Simulation summary

GLLB-SC run on tetragonal PbTiO3, +1.5% uniaxial strain along [110] finished: hole effective mass m_h* harmonically averaged over directions = 0.694 m_e
PET-MAD-S 1.6 (machine-learned potential) run on In3GaS4 (I-42m) (remark: without LO-TO splitting) finished: highest-frequency Γ mode without LO–TO splitting = 357 1/cm
PBE+D3 run on Ga2SeS (P3m1) finished: computed energy gap = 1.05 eV
DFT-PBE run on Ti3Pd4NiSi8 (Pm), -1% uniaxial strain along [100] finished: cell volume per atom = 14.6 Å³ per atom
DFT-PBEsol run on As2GaN3 (P3m1) finished: density ρ = 4.628 g/cc, mean nearest-neighbour distance = 1.938 Å, cell parameter a = 3.075 Å, c lattice constant = 22.93 Å, average of the 4 shortest interatomic distances from the As site = 2.274 Å
DFT-PBE run on MgCdTe2 (P3m1) finished: softest optical mode frequency at q = 0 (negative if unstable) = 33.80 1/cm
DFT (LDA) run on Al2NP (P3m1) finished: softest optical mode frequency at q = 0 (negative if unstable) = 147.2 1/cm
DFT (LDA) run on Nb2Re2S5Se3 (P3m1) (remark: doubtful) finished: largest on-site spin moment = 0.000 Bohr magnetons
DFT-r2SCAN run on Ba2SrTi3O9 (Cmmm), +1.6% uniaxial strain along [100], other dimensions held finished: E_strained − E_unstrained = 3.058 meV per atom, uniaxial stress σ (positive in tension) = 5.289 GPa
DFT-r2SCAN run on CdZnS2 (Ima2), -1.5% biaxial strain in the (100) plane finished: CBM effective mass = 0.18 m_e
PBE0 run on cubic BaF2 (Fm-3m) finished: computed energy gap = 9.31 eV [experiment: band gap = 10.6 eV (probably a direct gap, at 298 K, by two-photon absorption)]
PET-OMat-S (machine-learned potential) run on CoAgCuAl (I-4m2), +1% biaxial strain in the (001) plane finished: cell volume per atom = 13.7 Å³ per atom
PBE+D3(BJ) run on InAlO3 (R32) (remark: doubtful: it includes the strain energy of another functional's geometry) finished: formation energy from the elements = -2.24 eV atom⁻¹
revPBE run on LaH3 (Fm-3m), -0.5% uniaxial strain along [110] (remark: without LO-TO splitting) finished: highest-frequency Γ mode without LO–TO splitting = 941 1/cm
DFT-r2SCAN run on Ni2TiO4 (Fd-3m) finished: hole effective mass m_h* harmonically averaged over directions = 1.587 m_e, largest on-site spin moment = 1.628 Bohr magnetons
optB88-vdW run on HfSiC2 (P63mc), +1.5% uniaxial strain along [11-20] finished: computed energy gap = 1.22 eV